Simulation summary

Hg4S3Se in P3m1 / Stillinger-Weber (force field) (remark: without LO-TO splitting) / top optical phonon 345 cm⁻¹
BeAg2SiTe4 in I-42m / r²SCAN / density 5.613 g/cm³ / mean distance to the nearest neighbour 2.579 Å / lattice constant a 5.872 Å / lattice constant c 13.10 Å / mean distance from the Ag site to its 4 nearest neighbours 2.761 Å
PtCu2Al3 in P4/mmm / r²SCAN / density 8.261 g/cm³ / mean distance to the nearest neighbour 2.595 Å / lattice constant a 3.098 Å / lattice constant c 8.441 Å / mean distance from the Pt site to its 10 nearest neighbours 2.675 Å
MgB4 in Pnma, +2.4% biaxial strain in the (100) plane / SCAN+rVV10 / hole mass (harmonic mean over directions) 0.345 m_e
Cs2KCrF6 in Fm-3m / MACE-MPA-0 (machine-learned potential) / shear modulus (Hill average) 12.67 GPa / Young's modulus (Hill average) 32.68 GPa / elastic constant C11 48.19 GPa / elastic constant C12 14.66 GPa / elastic constant C44 10.50 GPa / Poisson's ratio (Hill average) 0.289
WSi4C5 in R3m / GGA-PBEsol / volume 10.8 Å³ per atom
ordered SnSe0.5Te0.5 in Cm, under uniaxial strain of -1% in the [100] direction / r2SCAN+rVV10 / hole mass (harmonic mean over directions) 0.156 m_e / energy relative to the unstrained cell 0.535 meV/atom / uniaxial stress, positive in tension -0.550 GPa
A15 Nb3Pt in Pm-3n / HSE / volume 17.0 Å³ per atom [experimental value: volume = 16.96 Å³/atom (diffraction)]
Au2FeGeSe4 in Pmn21 / PET-OMat-S (machine-learned potential) (remark: not the ground state; doubtful: it relaxed to a cell whose proportions differ from the given one's by over 8%) / lowest optical phonon at the zone centre (negative if imaginary) 24.42 cm⁻¹
CuCoGe in P-62m / GGA-PBEsol (remark: without LO-TO splitting) / top optical phonon 295 cm⁻¹
Ag2AuSb4 in C2/m / GGA-PBEsol / density 8.834 g/cm³ / mean distance to the nearest neighbour 2.814 Å / lattice constant a 7.833 Å / lattice constant b 4.565 Å / lattice constant c 9.786 Å / β of the conventional cell 104.8 °
Cs2AuAs in Cmcm / r²SCAN / bulk modulus 18 GPa
stannite Cu2HgSnSe4 in I-42m, +2% biaxial strain in the (001) plane / AM05 / energy relative to the unstrained cell 3.156 meV/atom / mean in-plane stress, positive in tension 0.985 GPa
C13H11Br2N2Sb in Cm, at 2 GPa / DD-RSH-CAM / calculated smallest direct gap 4.125 eV
Mn2Mo3Pt2Ni3 in P4/mmm, biaxially strained by +2% in the (110) plane / GGA-PBEsol (remark: doubtful: a reported test of magnetic order or of stability may not show what is said of it) / net moment 0.77 μB per atom
cubic perovskite silver tantalate, at the lattice parameters of KTaO3 / GGA-PBEsol / hole mass (harmonic mean over directions) 1.635 m_e / shear modulus (Hill average) 87.33 GPa / Young's modulus (Hill average) 228.2 GPa / elastic constant C11 405.5 GPa / elastic constant C12 92.70 GPa